Simulation summary

compound & space group & system & functional & remark & result & expt. \\
\hline
hexagonal AgK5Te3 & P-62m & - & SevenNet-l3i5 (machine-learned potential) & - & ΔH_f -0.84 eV/atom & - \\
monoclinic HgCd4S2Te3 & Cm & -1% biaxial strain in the (100) plane & PBE & - & mean atomic volume 31.7 Å^3/atom & - \\
manganese aluminum boride MAB phase & - & spins ferromagnetic & r²SCAN & - & density of electronic states g(E) within roughly 0.4 eV on either side of the Fermi level 0.396 states/eV per atom; spin polarization near the Fermi level 40.74 %; largest local spin magnetic moment μ_spin 0.527 Bohr magnetons & Mn2AlB2 (Cmmm): ordered moment 0.71 μB (for Mn, 1.6 K, neutron powder diffraction) \\
rhombohedral MnCdTe2 & R3m & -2.25% uniaxial strain along [11-20] & LDA & not the ground state & net magnetic moment μ 1.25 μB/atom & - \\
zinc-blende gallium antimonide & - & +3% biaxial strain in the (001) plane & PW91 & - & calculated E_gap 0.00 eV & unstrained GaSb (zincblende, F-43m): band gap 0.75 eV (300 K) \\
trigonal SiSn & P3m1 & - & LDA (VWN) & - & density of electronic states g(E) within roughly 0.2 eV on either side of the Fermi level 0.180 states/eV per atom & - \\
Pt2Si & I4/mmm & +1% uniaxial strain along [001] & LDA & - & density of electronic states g(E) within roughly 0.2 eV on either side of the Fermi level 0.237 states/eV per atom; average band velocity magnitude at E_F 11.04 10⁵ m/s; elastic strain energy 0.796 meV atom⁻¹; uniaxial stress (tension positive) 1.788 GPa & - \\
tetragonal GaIn2N3 & I-4m2 & - & PET-MAD-S 1.6 (machine-learned potential) & - & bulk modulus K 152 GPa & - \\
hexagonal NbTaCN & P-6 & - & MACE-MPA-0 (machine-learned potential) & without LO-TO splitting & top zone-centre optical mode 552 cm-1 & - \\
Ir3In & Pm-3m & - & PBEsol & - & mean atomic volume 15.2 Å^3/atom & - \\
orthorhombic Rb3Cs3O2Br2 & Fmmm & +1.5% biaxial strain in the (001) plane & PBE & - & d_max from Br to its first coordination shell 4.132 Å; ε_zz (z normal to the (001) plane) -0.624 % & - \\
trigonal Na2BiAsSnS6 & P3 & - & LDA & - & ΔH_f -0.65 eV/atom & - \\